DFT results

Ni7Cu4Sn3Sb5 (space group Amm2) by DFT (r2SCAN) -> net magnetic moment μ 0.00 μB per atom
FeLa2NaO6 (space group P2_1/c, monoclinic) by r²SCAN+rVV10 -> shear modulus 59 GPa, elastic modulus (E) 151 GPa
Mg4ZrS5 (space group P63/mmc) by a fit to the RPA's screening (on r²SCAN's bands) -> inverse range of the dielectric screening 1.28 Å⁻¹
Sc5ON4 (space group I4/m) by DFT (r2SCAN) -> surface energy γ of the lowest-energy face in its most stable termination 1.37 J/m², work function of the most stable termination of the lowest-energy surface 2.02 eV
BiLaO2Se (116) surface (space group I4_1/amd, tetragonal) by DFT (r2SCAN) -> surface energy per unit area 0.59 J/m²
ZnI2O6 (space group P2_1, monoclinic) by PBE0 -> theoretical Eg 5.66 eV; vs experiment: optical gap = 3.9 eV (at room temperature, by optical absorption)
Mg10Mn3O16 (space group C2/m) by r²SCAN+U -> average volume per atom 9.9 Å^3/atom
Gd3KO2NI3 (space group C2/m, monoclinic) by r²SCAN+rVV10 -> max. atomic moment 6.83 μ_B, volume magnetization μ0M 0.00 T, energy of the lowest non-ferromagnetic order relative to the ferromagnetic state -7 meV per magnetic atom